First-principles data

- BaLaAuS2Se (Cmcm): hybrid DFT (HSE06) calculated E_g^dir 2.457 eV
- NaInTe2 (P-3m1, no. 164): DFT-PBEsol calculated E_g^dir 0.795 eV
- Cd2AgInS4 (Cm, no. 8), in the unit cell of Mg2AgInS4: hybrid DFT (HSE06) calculated E_g^dir 1.387 eV
- ordered Ge0.5Si0.5O2 (Cmmm, no. 65), under 6 GPa: rMGGAC calculated E_g^dir 4.532 eV
- NiAs-type magnesium telluride, under biaxial strain of +1.5% in the (0001) plane, other dimensions fixed: DFT (LDA) calculated E_g^dir 1.394 eV; vs experimental value: unstrained MgTe (F-43m): band gap 3.6 eV
- Ca4AsSbO (I4mm, no. 107), -0.8% biaxial strain parallel to (100): HSE12s calculated E_g^dir 1.984 eV
- SeICl (P1, no. 1): HSE06+D3 calculated E_g^dir 2.055 eV
- AgSc2AsSe2 (I-4m2), +1% uniaxial strain along [100]: WC calculated E_g^dir 1.458 eV